Simulation summary

PBEsol+DMFT gives MoP (P3m1, no. 156) a max. long-lived d moment (PM state) of 0.081 μB and a largest instantaneous d-shell magnetic moment of 1.720 μB. r²SCAN predicts that In4Al3Sb7 (Cm, no. 8) has a lattice parameter a of 7.823 angstrom, a unit-cell parameter b of 4.517 angstrom and a unit-cell parameter c of 25.99 angstrom. Experiment gives YbCuAs2 (P4/nmm) a = 3.842, c = 9.743 Å (diffraction). r²SCAN predicts that YbCuAs2 (P4/nmm, no. 129) has a lattice parameter a of 3.893 angstrom, a unit-cell parameter c of 9.755 angstrom, a ρ of 8.683 g/cc, a mean distance to the closest neighbouring atom of 2.656 angstrom and a shortest interatomic distance d_min of 2.458 angstrom. r²SCAN predicts that a (0001)-oriented Fe4Ni surface (R-3m, no. 166) (10.0 Å slab) has a N(E) within ~0.2 eV of EF of 1.136 states/eV per atom, a spin polarization near EF of -74.31 % and a maximum local spin moment of 3.017 μB. r²SCAN predicts that Sr2PAt (R-3m, no. 166) has a computed largest eigenvalue gap in the neighborhood of the Fermi level of 2.023 eV and a computed occupied-unoccupied gap of 2.023 eV. GGA-PBEsol gives CsRb2I3Br6 (C2/m, no. 12) a ΔE_mix vs. R-3m CsIBr2 and R-3m RbIBr2 of 0.253 meV per atom. PET-OMat-S (machine-learned potential) gives SrCuBi (R3m, no. 160) a ΔEf of -0.44 eV/atom. HISS gives a (11-20)-oriented Cs2K2HgSb2 surface (R-3m, no. 166) (9.1 Å slab) an ionization potential of 3.16 eV. r²SCAN gives a neutral copper-on-silicon antisite in SrCuGaSi2 (I-4m2, no. 119) (25-atom supercell) a N(E) within ~0.4 eV of EF of 0.229 states/eV per atom. GGA-PBEsol gives the (110) surface of Zr2NbRh (P4/mmm) (11.6 Å film) a surface energy σ of 2.02 J/m^2. PBEsol+DMFT gives Sc3Ti3FeBiSb (P-6, no. 174) a max. long-lived d moment (PM state) of 0.467 μB, a largest instantaneous d-shell magnetic moment of 1.847 μB and a quasiparticle mass enhancement of 1.228. r²SCAN predicts that a neutral yttrium vacancy defect in Y3PdIn5 (P31m, no. 157) (27-atom supercell) has a N(E) within ~0.4 eV of EF of 0.384 states/eV per atom. LDA gives MnAuCuAl (F-43m, no. 216) (remark: doubtful) a N(E) within ~0.4 eV of EF of 0.360 states/eV per atom and a spin polarization near EF of -18.12 %. r2SCAN+SOC predicts that Y substituting for Hf in Hf3Zn3N (Fd-3m) (1 in 12) (remark: doubtful: it includes the strain energy of another functional's geometry) has a ΔE_sub of 0.35 eV. r2SCAN+rVV10+SOC predicts that lead at the gallium position (next to 3 As and 1 P) in Ga7P4As3 (Imm2, no. 44) (1 of 14 replaced) has a ΔE_sub of 2.32 eV. LDA gives Be substituting for Mg (site 1 of 2) in MgBiO3 (R3) (1 in 8) (remark: doubtful: it includes the strain energy of another functional's geometry) a ΔE_sub of 2.13 eV. rev-vdW-DF2 predicts that Na substituting for Y in AlB2-type YB2 (P6/mmm) (1 in 8) (remark: doubtful: it includes the strain energy of another functional's geometry) has a ΔE_sub of 3.22 eV. GGA-PBEsol predicts that lead at the ruthenium position in Ba2LaRuO6 (R-3, no. 148) (1 of 4 replaced) (remark: not the ground state) has a net μ_spin per cell of 8 μB and a maximum local spin moment of 1.458 μB. Experimentally, CuPtF6 (P-1) has a volume of 12.28 Å³/atom (diffraction). GGA-PBEsol gives CuPtF6 (R-3, no. 148) a volume per atom of 12.3 A^3/atom. SevenNet-0 (machine-learned potential) predicts that Cu2GeS3 (Cmc2_1, no. 36) has a B0 of 72 GPa. r²SCAN gives Mn substituting for Sc (site 1 of 2) in Sc2TiO5 (Cmc21) (1 in 12) a net μ_spin per cell of 4 μB and a maximum local spin moment of 3.414 μB. HSEsol predicts that a (100)-oriented slab of CaPd4In2 (thickness ≈ 12 Å, indices referred to the ordered cell, Mg substituted for the outermost Ca) has a computed bandgap energy of 0.00 eV. HSE predicts that the (100) surface of NaBGeO4 (I-4) (4.8 Å film) has an ionization potential of 6.90 eV. HSE predicts that Sb substituting for Ge (site 2 of 3) in Ti3Nb3Ge4 (C2) (1 in 12) has a N(E) within ~0.4 eV of EF of 0.306 states/eV per atom.